Computed values

compound, symmetry, case, method, remark, result, experimental value
SnPb₅S₅Te, "P3m1, #156", "Ag-for-Sn substitution (AgSn), 1-in-4 replacement", DFT-HSE06, -, calculated widest band gap in the vicinity of the Fermi level 0.468 eV; calculated E_gap (HOMO-LUMO) 0.000 eV, -
PbO, "I4/m, #87", "neutral O vacancy (VO), supercell size: 24 atoms", DD-r²SCANH, doubtful, calculated widest band gap in the vicinity of the Fermi level 1.381 eV, undoped PbO (phase not stated): band gap 1.9 eV (298 K)
ZnRb₂Po₂, "Ibam, #72", -, DFT-HSE06, -, calculated widest band gap in the vicinity of the Fermi level 1.931 eV; calculated E_gap (HOMO-LUMO) 1.931 eV, -
Mg2TiO4, P4122, "Au substituting for Mg (4-fold site), 1 in 8", DFT-HSE06, -, calculated widest band gap in the vicinity of the Fermi level 2.170 eV; calculated E_gap (HOMO-LUMO) 1.365 eV; total magnetization of the cell 1 μB; largest on-site spin moment 0.536 μB, -
VMg₆CaO₈, "P4/mmm, #123", -, SCAN0, doubtful, calculated widest band gap in the vicinity of the Fermi level 3.715 eV, -
W₂S₃Se, "Imm2, #44", "Br-for-S substitution (BrS) (site 3 of 3), 1-in-12 replacement", rev-vdW-DF2, -, calculated widest band gap in the vicinity of the Fermi level 0.543 eV; calculated E_gap (HOMO-LUMO) 0.000 eV, -
LiCa2NSe, P4/mmm, "C substituting for N, 1 in 8", DFT-HSE06, doubtful, calculated widest band gap in the vicinity of the Fermi level 0.768 eV, -
AlIrZrMg, "F4̄3m, #216", "Ta-for-Zr substitution (TaZr), 1-in-8 replacement", DFT-HSE06, -, calculated widest band gap in the vicinity of the Fermi level 1.229 eV; calculated E_gap (HOMO-LUMO) 0.000 eV, -
α-Bi₂Se₃, -, "Sc-for-Bi substitution (ScBi), 1-in-14 replacement", DFT-HSE06, -, calculated widest band gap in the vicinity of the Fermi level 1.192 eV; calculated E_gap (HOMO-LUMO) 1.192 eV, "undoped Bi2Se3 (tetradymite, R-3m): band gap 0.27 eV (298 K)"
Mg4Zn4S7Se, Pm, "neutral S vacancy (site 6 of 7), 32-atom cell", DSH, -, calculated widest band gap in the vicinity of the Fermi level 3.039 eV; calculated E_gap (HOMO-LUMO) 3.039 eV, -
In5Ga2P5As2, Imm2, "Te substituting for As (next to 4 In), 1 in 4", DFT-HSE06, "doubtful: the k-mesh, or the interpolation on it, may be too coarse", calculated widest band gap in the vicinity of the Fermi level 0.977 eV, -
Cu₃AsS₄, "Pmn2₁, #31", "Ir-for-As substitution (IrAs), 1-in-4 replacement", DFT-r2SCAN, -, calculated widest band gap in the vicinity of the Fermi level 0.253 eV; calculated E_gap (HOMO-LUMO) 0.253 eV, undoped Cu3AsS4 (Pmn21): band gap 1.24 eV
CaBa₃Te₄, "Cmmm, #65", "neutral Ca-on-Ba antisite (CaBa) (site 2 of 2), supercell size: 32 atoms", DFT-HSE06, -, calculated widest band gap in the vicinity of the Fermi level 2.290 eV; calculated E_gap (HOMO-LUMO) 2.290 eV, -
orthorhombic MnCsO₄, -, "Fe-for-Mn substitution (FeMn), 1-in-4 replacement", vdW-DF2, doubtful, calculated widest band gap in the vicinity of the Fermi level 1.211 eV, -
SnInSe₃, -, "neutral Sn vacancy (VSn) in a sheet, supercell size: 30 atoms", DFT (LDA), -, calculated widest band gap in the vicinity of the Fermi level 0.795 eV; calculated E_gap (HOMO-LUMO) 0.000 eV, -
Al2AsBi, I-42d, "neutral As interstitial, 32-atom cell", r²SCAN+D4, -, calculated widest band gap in the vicinity of the Fermi level 0.459 eV; calculated E_gap (HOMO-LUMO) 0.000 eV, -
AlIn₂Sc₄N₇, "Imm2, #44", -, DFT-HSE06, -, calculated widest band gap in the vicinity of the Fermi level 2.412 eV; calculated E_gap (HOMO-LUMO) 2.412 eV, -
kesterite ZnCu₂GeS₄, "I4̄, #82", "Mn-for-Zn substitution (MnZn), 1-in-5 replacement", Hartree-Fock, -, calculated widest band gap in the vicinity of the Fermi level 9.347 eV; calculated E_gap (HOMO-LUMO) 9.347 eV, "undoped ZnCu2GeS4 (I-4): band gap 2.11 eV (10 K, optical transmission)"
SnHf₂S₄Se₂, "Cm, #8", "neutral Hf vacancy (VHf) (site 2 of 2), supercell size: 27 atoms", HSE06+D3(BJ), -, calculated widest band gap in the vicinity of the Fermi level 1.167 eV; calculated E_gap (HOMO-LUMO) 1.167 eV, -
Zn₂Cd₅Te₇, "R3m, #160", -, DFT-r2SCAN, -, calculated widest band gap in the vicinity of the Fermi level 1.153 eV; calculated E_gap (HOMO-LUMO) 1.153 eV, -
BiTeO4, Cc, "neutral O vacancy (site 8 of 8), 24-atom cell", DFT (LDA), -, calculated widest band gap in the vicinity of the Fermi level 1.545 eV; calculated E_gap (HOMO-LUMO) 1.545 eV, -
Ti₂La₂SiO₉, "C2/m, #12", "Ca-for-La substitution (CaLa) (19-fold site), 1-in-4 replacement", GW (G0W0@r²SCAN), doubtful, calculated widest band gap in the vicinity of the Fermi level 2.319 eV, -
SbAt₃, "R3̄, #148", -, r²SCAN+D3(BJ), -, calculated widest band gap in the vicinity of the Fermi level 1.750 eV; calculated E_gap (HOMO-LUMO) 1.750 eV, -
Zn₃HgSe₄, "Pmn2₁, #31", "Bi-for-Hg substitution (BiHg), 1-in-4 replacement", DFT (LDA), -, calculated widest band gap in the vicinity of the Fermi level 0.772 eV; calculated E_gap (HOMO-LUMO) 0.000 eV, -
Ti₂Zr₃S₁₀, "P1̄, #2", "N-for-S substitution (NS) (site 3 of 5), 1-in-20 replacement", HSE06+D3(BJ), -, calculated widest band gap in the vicinity of the Fermi level 1.100 eV; calculated E_gap (HOMO-LUMO) 0.000 eV, -
stannite Cu2HgGeS4, I-42m, "Pt substituting for Hg, 1 in 4", DFT-HSE06, -, calculated widest band gap in the vicinity of the Fermi level 0.503 eV; calculated E_gap (HOMO-LUMO) 0.503 eV, "undoped Cu2HgGeS4 (high-temperature orthorhombic, Pmn21): band gap 1.6 eV"
HP2-SiS2, P21/c, "Ir substituting for Si (site 1 of 3), 1 in 12", r²SCAN0, -, calculated widest band gap in the vicinity of the Fermi level 2.227 eV; calculated E_gap (HOMO-LUMO) 2.227 eV; total magnetization of the cell 1 μB; largest on-site spin moment 0.461 μB, -
Cd₂MgS₂Se, "Cm, #8", "neutral S vacancy (VS) (site 3 of 4), supercell size: 36 atoms", DFT-PBEsol, -, calculated widest band gap in the vicinity of the Fermi level 1.761 eV; calculated E_gap (HOMO-LUMO) 1.761 eV, -
Ba₃Si₂As₄, "C2/c, #15", "Pb-for-As substitution (PbAs) (next to 2 Si), 1-in-16 replacement", DFT-r2SCAN, -, calculated widest band gap in the vicinity of the Fermi level 0.694 eV; calculated E_gap (HOMO-LUMO) 0.694 eV, -
ZnFr₂Te₂, "C2/c, #15", "As-for-Te substitution (AsTe), 1-in-12 replacement", DFT-HSE06, doubtful, calculated widest band gap in the vicinity of the Fermi level 1.218 eV, -
TiZrS₄, "C2/m, #12", "Se-for-S substitution (SeS) (next to 2 Ti and 1 Zr), 1-in-24 replacement", HSE06+D3(BJ), -, calculated widest band gap in the vicinity of the Fermi level 1.057 eV; calculated E_gap (HOMO-LUMO) 1.057 eV, -
ZnCdSeTe, "Cc, #9", -, PBEsol0, -, calculated widest band gap in the vicinity of the Fermi level 2.419 eV; calculated E_gap (HOMO-LUMO) 2.419 eV, -